Calculated properties

Task: estimate the DFT-PBEsol result for CsCdAs3O6 (R3).
Answer: lowest optical-branch frequency at the BZ center (negative for an imaginary mode) 47.86 1/cm, orientationally averaged electronic relative permittivity εr,∞ 3.740, n_avg (long-wavelength limit, mean over directions) 1.934 and Δn (ne − no) 0.032

Q: What does DFT-r2SCAN give for Pt3Au7 (Amm2, orthorhombic)?
A: The heat of formation is 0.04 eV atom⁻¹.

Q: What does DFT (LDA) give for Cd3PbTe4 (Pm-3m, cubic)?
A: The density of states N(E) averaged over approximately EF ± 0.2 eV is 0.310 states/eV per atom, the modulus of rigidity (Hill average) is 26.96 GPa, the Hill-averaged Young's modulus is 70.07 GPa, the elastic modulus C11 is 119.3 GPa, the elastic modulus C12 is 27.69 GPa and the elastic modulus C44 is 18.63 GPa.

In the lab, LiO2 (Fm-3m) at ambient pressure shows a volume of 8.59 Å³/atom (diffraction).
Task: estimate the PET-MAD-S 1.6 (machine-learned potential) result for pyrite lithium superoxide (at 5 GPa).
Answer: volume 8.5 Å³ per atom

Task: estimate the DFT-PBEsol result for ScIr2Cd (Fm-3m).
Answer: elastic modulus C44 108.4 GPa, Poisson's ratio νH in the Hill approximation 0.347, polycrystalline longitudinal sound velocity 4.447 km/s, S-wave velocity of the polycrystalline material 2.154 km/s and elastic Debye temperature θD 284.6 K

Task: estimate the rev-vdW-DF2 result for MnSn3O8 (R-3m, rhombohedral).
Answer: volume 12.4 Å³ per atom

Task: estimate the PET-MAD-S 1.6 (machine-learned potential) result for Na2CdGeS4 (Pmn21, orthorhombic).
Answer: heat of formation -0.95 eV atom⁻¹

Task: estimate the PET-OMat-S (machine-learned potential) result for NiAuSn4 (P4/mmm).
Answer: volume 23.5 Å³ per atom

Q: What does DFT-r2SCAN give for Lu2OS2 (P21/c, monoclinic) (at 10 GPa) (remark: doubtful)?
A: The conduction-band effective mass is 1.47 m_e.

Task: estimate the DFT-r2SCAN result for AgCu5 (P2/m, monoclinic).
Answer: elastic Debye temperature θD 312.8 K

When unstrained TlNO2 (CsCl type, Pm-3m) is measured, the density is 5.7 g/cm³ (single crystal, displacement in xylene). When unstrained TlNO2 (P3121) is measured, a = 5.549, c = 7.323 Å (neutron powder diffraction).
Task: estimate the DFT-HSE06 result for TlNO2 (thallium nitrite) (P3121, trigonal) (-2.4% biaxial strain in the (0001) plane).
Answer: lattice parameter a 5.549 Å, cell parameter along the c axis 7.711 Å, mass per unit volume 6.066 g/cm³, average distance from each atom to its closest neighbor 1.653 Å, shortest center-to-vertex distance in the Tl coordination polyhedron 2.862 Å and longest Tl–neighbour distance in the first coordination sphere 3.323 Å

Q: What does WC give for Fe6ZnSi (P-6m2, hexagonal) (remark: doubtful: it includes the strain energy of another functional's geometry)?
A: The heat of formation is -0.12 eV atom⁻¹.

Q: What does vdW-DF3-opt1 give for RhCoInAl (F-43m) (remark: without LO-TO splitting)?
A: The highest Γ-point phonon frequency is 262 1/cm.

Task: estimate the DFT-HSE06 result for HgZnSeTe (P-4m2, tetragonal).
Answer: calculated smallest valence-to-conduction band gap at the same k-point 0.722 eV

Task: estimate the r²SCANh result for PbHgS2 (I-42d, tetragonal).
Answer: calculated bandgap energy 1.77 eV

When MgMoO4 (C2/m) is measured, the optical gap is 4.97 eV (the energy at which the edge's Urbach tails converge, from 100 to 500 K, by optical absorption, on a single crystal).
Q: What does DFT-r2SCAN give for wolframite-type magnesium molybdate?
A: The calculated bandgap energy is 2.88 eV.

Q: What does HSE06+D3 give for C8H12Cl4N4O2V2 (P-1) (at 2 GPa)?
A: The highest spin magnetic moment among all atomic sites is 1.041 μB.

Q: What does rSCAN give for MoAg (R-3m, rhombohedral)?
A: The heat of formation is 0.54 eV atom⁻¹.

Q: What does PET-MAD-S 1.6 (machine-learned potential) give for In3AlGa2P3Sb3 (P31m, trigonal) (on the lattice of In3AlGa2As3Sb3)?
A: The B0 is 45 GPa.

Task: estimate the optB88-vdW result for SiCl3 (R-3, rhombohedral) (-2.4% biaxial strain in the (0001) plane) (remark: doubtful).
Answer: conduction-band effective mass 1.33 m_e

Q: What does DFT-r2SCAN give for NiRu3Co2 (Amm2) (+4.5% biaxial strain in the (100) plane)?
A: The magnetic moment is 0.78 μ_B/atom.

Task: estimate the PET-MAD-S 1.6 (machine-learned potential) result for InNbH5 (Imma, orthorhombic).
Answer: heat of formation 0.37 eV atom⁻¹

Task: estimate the MS-PBEl result for VRhCoNi (Pmmm) (on the lattice of VRhCoPt) (remark: doubtful).
Answer: calculated bandgap energy 0.00 eV

Q: What does DFT-PBEsol give for Cu5Zn4Sn (P4/mmm, tetragonal)?
A: The lowest optical-branch frequency at the BZ center (negative for an imaginary mode) is 42.92 1/cm.

Q: What does DFT-r2SCAN give for Pd6SbTe2 (I4mm, tetragonal) (+1% biaxial strain in the (001) plane, other dimensions held)?
A: The density of states N(E) averaged over approximately EF ± 0.2 eV is 0.475 states/eV per atom, the ΔE vs. the undeformed cell is 2.262 meV per atom and the average in-plane stress (σxx + σyy)/2 (tensile > 0) is 1.916 GPa.

Task: estimate the WC result for SrP3 (C2/m, monoclinic) (at 1 GPa).
Answer: volume 21.0 Å³ per atom

Q: What does DFT-HSE06 give for NbAs (niobium arsenide) (I41md, tetragonal) (-2.25% uniaxial strain along [110], other dimensions held)?
A: The ΔE vs. the undeformed cell is 12.18 meV per atom and the uniaxial normal stress (compression negative) is -10.38 GPa.

Task: estimate the DFT-PBEsol result for CV2 (P-3m1, trigonal) (+1% biaxial strain in the (11-20) plane).
Answer: density of states N(E) averaged over approximately EF ± 0.2 eV 0.527 states/eV per atom, average Fermi velocity 2.095 10⁵ m/s, ΔE vs. the undeformed cell 3.299 meV per atom and average in-plane stress (σxx + σyy)/2 (tensile > 0) 4.944 GPa

Task: estimate the DFT-HSE06 result for EuHg (Pm-3m, cubic).
Answer: density of states N(E) averaged over approximately EF ± 0.4 eV 0.600 states/eV per atom, spin polarization near EF -0.52 %, modulus of rigidity (Hill average) 18.12 GPa, Hill-averaged Young's modulus 45.39 GPa, highest spin magnetic moment among all atomic sites 7.044 μB and Poisson's ratio νH in the Hill approximation 0.252

Q: What does DFT-r2SCAN give for WIr2Co (Amm2, orthorhombic)?
A: The polycrystalline longitudinal sound velocity is 5.415 km/s, the S-wave velocity of the polycrystalline material is 3.028 km/s and the elastic Debye temperature θD is 419.4 K.

Q: What does DFT-PBEsol give for HfTi3O8 (Cm) (+1% biaxial strain in the (100) plane)?
A: The ΔE vs. the undeformed cell is 1.831 meV per atom and the average in-plane stress (σxx + σyy)/2 (tensile > 0) is 2.590 GPa.

Task: estimate the DFT (LDA) result for Al2Zr2TeSe (P4mm, tetragonal).
Answer: heat of formation -0.37 eV atom⁻¹